YRu2GaSi (space group I4mm) by MACE-MPA-0 (machine-learned potential) => lowest zone-center optical phonon frequency (negative if imaginary) 99.11 cm⁻¹
Ca2Cu2PAs (space group P-6m2), -0.8% uniaxial strain along [1-100] by hybrid DFT (HSE06) (remark: doubtful) => calculated direct gap E_g,dir 1.346 eV
HfV2B6 (space group P6/mmm) by DFT (PBEsol) => bulk modulus 279 GPa
Ca3Cu2Zn2P4 (space group P-3m1), -1.5% uniaxial strain along [0001] by r²SCAN+rVV10 => calculated energy band gap 0.29 eV
Sr4Ag3AuP2Sb2 (space group Imm2) by hybrid DFT (HSE06) => calculated energy band gap 0.00 eV
Sc2In3AlN6 (space group Cmmm) by DFT (r2SCAN) => hole effective mass (harmonic mean over directions) 0.540 mₑ
Al4NAs3 (space group Amm2), +3% biaxial strain in the (010) plane, other dimensions held by r²SCAN+rVV10 (remark: doubtful: the average over energy may be far from the value at the Fermi level itself, and can even change the other way) => average DOS within approximately ±0.2 eV of the Fermi level 0.084 states/eV per atom
Nb3Rh (space group Pm-3n) by DFT (r2SCAN) => volume 17.0 A^3/atom [experimental value: volume 16.73 Å³/atom (diffraction)]
Sn5Pb4Si (space group R3m) by HISS => volume 35.1 A^3/atom
TiNbC2 (space group R3m), on the lattice of TiCrC2 by hybrid DFT (HSE06) (remark: without LO-TO splitting) => ω_max(Γ) 908 cm⁻¹
Sc2ZrZn (space group P4/mmm) by DFT (r2SCAN) => volume 21.2 A^3/atom
SrCu2O3 (space group Cmmm) by hybrid DFT (HSE06) => volume 13.3 A^3/atom
SrGaTaS5 (space group C2/c) by DFT-LDA (remark: doubtful: it includes the strain energy of another functional's geometry) => formation energy per atom -1.30 eV/atom
zinc metagermanate ilmenite by DFT (PBEsol) => formation energy per atom -1.65 eV/atom
Fe5Rh (space group C2/m) by hybrid DFT (HSE06) => net magnetization 2.63 μ_B/atom
Bi2OS2 (space group P4/nmm), +2.25% shear strain between [001] and [100] by rVV10 (remark: without LO-TO splitting) => ω_max(Γ) 446 cm⁻¹
CrNi2Ag (space group P4/mmm), at 2.5 GPa by DFT (r2SCAN) => volume 12.1 A^3/atom
Sc2Li (space group P21/m) by DFT (r2SCAN) => mass per unit volume 2.369 g/cm^3, avg. NN distance r_NN 3.021 Å, mean nearest-neighbour (NN) distance of lithium for a coordination number of 12 3.164 Å
copper germanium sulphide (Cu2GeS3) (space group Cmc21) by DFT (PBEsol) => Hill shear modulus 36.45 GPa, isotropic Young's modulus in the Voigt–Reuss–Hill (VRH) scheme 95.77 GPa, ν_H 0.314, v_L (polycrystal) 5.419 km/s, isotropic aggregate V_S 2.824 km/s [experimental value: Cu2GeS3 (high-temperature cubic, F-43m): longitudinal speed of sound 5.66 km/s (polycrystal, ultrasonic)]
Sr2YScPt4Zn2 (space group C222) by hybrid DFT (HSE06) => calculated energy band gap 0.00 eV
MgHgO2 (space group R-3m) by DFT-LDA => electron effective mass 0.42 mₑ
PtTe5 (space group Cmmm), at 4.5 GPa by rVV10 => lowest zone-center optical phonon frequency (negative if imaginary) 24.94 cm⁻¹
NaAuS2 (space group Pmmm) by DFT (r2SCAN) => formation energy per atom -0.55 eV/atom
SiBiS3 (space group P-31m) by DFT-LDA => electron effective mass 0.37 mₑ
WRuPtNi (space group Pmmm) by hybrid DFT (HSE06) => volume 13.5 A^3/atom
ordered Ta0.5Nb0.5Mo5 (space group C2/m) by MS-B86bl (remark: doubtful: it includes the strain energy of another functional's geometry) => formation energy per atom -0.07 eV/atom
NaGeH3 (space group R3m) by hybrid DFT (HSE06) => volume 17.2 A^3/atom
rock salt tantalum monocarbide (space group Fm-3m), -0.5% biaxial strain in the (110) plane by DFT (PBEsol) => lowest zone-center optical phonon frequency (negative if imaginary) 563.4 cm⁻¹
NaIn2I3 (space group Immm) by DFT (r2SCAN) => a-axis lattice constant 4.721 Å, lattice parameter b 6.854 Å, unit cell dimension c 14.76 Å, mass per unit volume 4.405 g/cm^3, avg. NN distance r_NN 3.327 Å, mean nearest-neighbour (NN) distance of iodine for a coordination number of 6 3.419 Å
Cu (space group Fm-3m), +1% uniaxial strain along [001] by r²SCAN+D3(BJ)-ATM => average DOS within approximately ±0.2 eV of the Fermi level 0.283 states/eV per atom, average v_F 11.44 10⁵ m/s, polarization-averaged intraband plasma energy 9.311 eV, basal-plane Drude plasma energy ħω_p 9.310 eV, ω_p ∥ c 9.313 eV, ρ_0λ averaged over transport directions 6.526 10⁻¹⁶ Ω m² [experimental value: unstrained Cu (Fm-3m): plasma energy 8.8 eV (by fitting optical data), plasma energy 9.3 eV (optical constants), plasma energy 8.7 eV (Drude fit with constant interband permittivity)]
manganese metal (Mn) (space group R-3m), -1% biaxial strain in the (0001) plane by DFT (r2SCAN) (remark: without LO-TO splitting) => ω_max(Γ) 287 cm⁻¹
calcium dioxide (CaO2) (space group Immm) by DFT (r2SCAN) => volume 12.8 A^3/atom